| Compound | Symmetry | System | Method | Remark | Result | lab value |
|---|---|---|---|---|---|---|
| scacchite (manganous chloride) | - | - | BEEF-vdW | - | computed E_gap 2.55 eV | - |
| hP12-WB2 | P63/mmc | - | revPBE+D3 | - | ΔHf -0.42 eV atom⁻¹ | - |
| delafossite CuFeO2 | R-3m | - | revPBE+D3 | - | V/N 11.4 A^3/atom | volume 11.41 Å³/atom (diffraction) |
| rock-salt columbium carbide | - | - | revTPSS | - | total magnetic moment per atom 0.00 Bohr magnetons per atom | - |
| Cu2O(SO4) | C2/m | - | AM05 | - | lattice parameter a 9.395 Å; b-axis length 6.340 Å; lattice parameter c 7.845 Å; β 123.69 degrees | a = 9.37, b = 6.319, c = 7.639 Å (on the paper's own axes) |
| Sm₂Mn₃Sb₄S₁₂ | C2/m, monoclinic | - | PBEsol | 4f moments left out | Mn spin moment 3.93 μ_B | - |
| bismuth oxyselenide (Bi₂O₂Se) | I4/mmm, tetragonal | on the r2SCAN structure | DD-r2SCANH with spin-orbit coupling | - | computed direct band gap 1.78 eV | - |
| half-Heusler ErPdBi | - | - | AM05 | - | B0 91 GPa | - |
| rock-salt stannous telluride | - | - | RPBE | - | C33 101 GPa; C44 16.3 GPa; C66 16.3 GPa | C44 9.69 GPa (298 K) |
| B2 ScRu | Pm-3m | - | optB86b-vdW | - | lattice parameter a 3.183 Å | a = 3.203 Å (experimental lattice constant quoted from earlier work) |
| PbFCl-type bismuth(III) oxybromide | - | - | PET-OMat, harmonic, on a structure that the potential relaxed and DFT didn't | without LO-TO splitting | maximum zone-center phonon frequency (no LO-TO splitting) 472 cm⁻¹ | - |
| matlockite-type BaClF | P4/nmm | - | r2SCAN+D3 | - | ΔHf -3.70 eV atom⁻¹ | - |
| beta-lithium metagallate | - | - | HSE06 | - | ΔHf -2.12 eV atom⁻¹ | - |
| antifluorite K2O | Fm-3m | - | r2SCAN+D4 | - | V/N 21.3 A^3/atom | volume 22.22 Å³/atom (diffraction) |
| BaV2O6·H2O | P212121 | - | HSEsol | - | lattice parameter a 7.310 Å; b-axis length 8.901 Å; lattice parameter c 9.847 Å | - |
| gamma′-Fe4N | Pm-3m | - | HSEsol | - | total magnetic moment per atom 2.27 Bohr magnetons per atom | saturation moment per atom 1.78 μB (cubic, low temperature) |
| chalcopyrite silver selenogallate | - | - | r2SCANh | - | C33 68.2 GPa; C44 21.7 GPa; C66 27.4 GPa | C33 70.7 GPa (inelastic neutron scattering), C44 21.2 GPa (inelastic neutron scattering), C66 24.7 GPa (inelastic neutron scattering) |
| alpha-molybdic anhydride | Pnma, orthorhombic | - | SCAN | without LO-TO splitting | maximum zone-center phonon frequency (no LO-TO splitting) 1059 cm⁻¹ | highest zone-centre phonon 992 cm⁻¹ (alpha, orthorhombic layered, 300 K, micro-Raman) |
| dilithium hexafluorozirconate (Li₂ZrF₆) | P3̄1m, trigonal | - | HSEsol | - | computed E_gap 9.20 eV | - |
| tantalum(III) chloride (TaCl₃) | C2/m, monoclinic | - | PBE+D3 | - | V/N 23.0 A^3/atom | TaCl3 (Fd-3m): volume 41.17 Å³/atom (diffraction) |
| orthorhombic calcium metastannate | - | - | revPBE | - | computed E_gap 2.24 eV | optical gap 4.44 eV (perovskite) |
| platinum (Pt) | Fm3̄m, cubic | - | revPBE | - | V/N 15.8 A^3/atom | volume 15.08 Å³/atom (diffraction) |
| Heusler Ni₂HfSn | - | - | r2SCAN | - | S-wave velocity VS 2.23 km s⁻¹ | - |
| zinc-blende aluminium arsenide | F4̄3m, cubic | - | PBE+D3 | of the electrons alone, at long wavelengths | refractive index 3.05; optical anisotropy Δn 0.000 | refractive index 3.178 (zincblende, at 573 nm) |